Calculated properties

KMg₄P₃ (space group P4/mmm, no. 123) by AM05 → volume 24.0 Å³ per atom
LuScV2O8 (space group I-4) by DFT-PBEsol → static dielectric constant 21.2
YAlO₃ (space group P3m1, no. 156), -3% (0001) biaxial strain by MACE-MPA-0 (machine-learned potential) → volume 12.5 Å³ per atom [experiment: unstrained YAlO3 (P63/mmc): volume = 12.34 Å³/atom (diffraction)]
NbSn₂S₂Se₄ (space group P3m1, no. 156) by MS-B86bl → density of states within about 0.2 eV of the Fermi level 0.320 states/eV per atom
FeTi (space group R-3m) by WC → density of states within about 0.4 eV of the Fermi level 0.484 states/eV per atom
SrSnO₃ (space group R3̄, no. 148) by G0W0+BSE → binding energy of the lowest direct exciton 0.662 eV, refractive index at 589 nm with excitons 1.896
Mg₃AgAl₃Ge₂ (space group P6̄2m, no. 189) by DFT-r2SCAN → density 4.144 g/cm³, mean distance to the nearest neighbour 2.659 Å, lattice constant a 6.743 Å, lattice constant c 4.143 Å, mean distance from the Ag site to its 9 nearest neighbours 2.699 Å
ordered Sc₂In₀.₅Al₀.₂₅Ga₀.₂₅ (space group Imm2, no. 44) by PET-MAD-S 1.6 (machine-learned potential) → bulk modulus 67 GPa
W₃Zn₂CdGe₆ (space group Fmmm, no. 69) by DFT-r2SCAN → volume 16.0 Å³ per atom
NaAgHgSiSeTe₃ (space group P1, no. 1) by PET-OMAD-S (machine-learned potential) → volume 29.3 Å³ per atom
TiWSeTe₃ (space group P3m1, no. 156) by DFT (LDA) → density of states within about 0.2 eV of the Fermi level 0.437 states/eV per atom
FrRuCl₆ (space group R3̄, no. 148) by DFT-r2SCAN (remark: not the ground state; doubtful) → mean electron effective mass 1.82 electron masses
NaLi₅Cl₃Br₃ (space group P1, no. 1) by PET-OMAD-S (machine-learned potential) → shear modulus (Hill average) 5.40 GPa, Young's modulus (Hill average) 14.94 GPa, highest zone-centre vibration of the computed cell 366.5 cm⁻¹, energy of mixing from Li2ClBr and Na2ClBr in the P-4m2 structure 4.192 meV/atom, Poisson's ratio (Hill average) 0.384, longitudinal speed of sound in a polycrystal 3.474 km/s
NaBrF₂ (space group P6₃/mmc, no. 194) by GW (G0W0 from r²SCAN) → calculated smallest direct gap 5.615 eV
ordered GeS₀.₄Se₀.₆ (space group I4/mmm, no. 139) by DFT-PBEsol → density 5.372 g/cm³, mean distance to the nearest neighbour 2.682 Å, lattice constant a 3.876 Å, lattice constant c 27.33 Å, mean distance from the Ge site to its 6 nearest neighbours 2.738 Å
ordered Hg₀.₂₅Mg₀.₇₅S (space group P4̄m2, no. 115) by PET-OMAD-S (machine-learned potential) → volume 23.2 Å³ per atom
RbClF (space group I4/mmm, no. 139) by r²SCAN+rVV10 → volume 23.9 Å³ per atom
FeGa₂Si (space group P6₃/mmc, no. 194), -1.2% (0001) biaxial strain by DFT-HSE06 → volume 13.1 Å³ per atom
ordered Cd₀.₅Mg₀.₅S₀.₅Se₀.₅ (space group Cm, no. 8) by PET-OMat-S (machine-learned potential) → formation energy -0.98 eV per atom
ordered Sr₀.₅Ca₀.₅PtGa₂ (space group Amm2, no. 38) by PET-OMat-S (machine-learned potential) → lowest optical phonon at the zone centre (negative if imaginary) 68.81 cm⁻¹
CdZn2Se3 (space group Imm2), at 2 GPa by Stillinger-Weber (force field) → volume 23.6 Å³ per atom
ordered Si₂.₅Ge₁.₅C (space group R3m, no. 160), at 8 GPa by DFT-HSE06 → volume 15.4 Å³ per atom
In5N2P2Sb (space group R3m) by DFT-PBEsol → lowest optical phonon at the zone centre (negative if imaginary) 22.15 cm⁻¹
TaRh₂Zn (space group Fm3̄m, no. 225) by rev-vdW-DF2 → volume 14.7 Å³ per atom
ScHfIr₂ (space group Cmmm, no. 65) by DFT-HSE06 → density of states within about 0.2 eV of the Fermi level 0.267 states/eV per atom, mean Fermi velocity 8.092 10⁵ m/s
Ag₂CdGeS₄ (space group I4̄, no. 82) by BLYP (remark: doubtful: it includes the strain energy of another functional's geometry) → formation energy -0.34 eV per atom
Ag₃AuIn₈ (space group Pm3̄m, no. 221) by DFT-r2SCAN → volume 24.0 Å³ per atom
Sc₂PN (space group P4/mmm, no. 123), at 3 GPa by DFT-r2SCAN → volume 14.9 Å³ per atom
PdV (space group Pm3̄m, no. 221) by vdW-DF2 (remark: doubtful: the cell is unstable against strain in DFT) → elastic constant C11 105.4 GPa, elastic constant C12 137.1 GPa, elastic constant C44 70.19 GPa
Sn₂AsSe (space group R3̄m, no. 166) by DFT-PBEsol → lowest optical phonon at the zone centre (negative if imaginary) 57.39 cm⁻¹
Sr4CdHgAs4 (space group Cm), +1% biaxial strain in the (001) plane by DFT-r2SCAN → energy relative to the unstrained cell 1.558 meV/atom, mean in-plane stress, positive in tension 0.854 GPa
BeInAlSe₄ (space group I4̄, no. 82) by DFT-r2SCAN → density 4.599 g/cm³, mean distance to the nearest neighbour 2.330 Å, lattice constant a 5.576 Å, lattice constant c 10.84 Å, mean distance from the Be site to its 4 nearest neighbours 2.261 Å